DFT results

[r2SCAN+rVV10] SrAg₂PbCl₆ in R3̄, No. 148, -0.75% uniaxial strain along [1-100]: volume per atom = 28.3 Å3/atom
[GFN1-xTB (tight binding)] silicon carbide in Cmmm, No. 65, -0.8% biaxial strain in the (001) plane: volume per atom = 15.1 Å3/atom; vs experiment: unstrained SiC (R3m): volume = 10.36 Å³/atom (diffraction)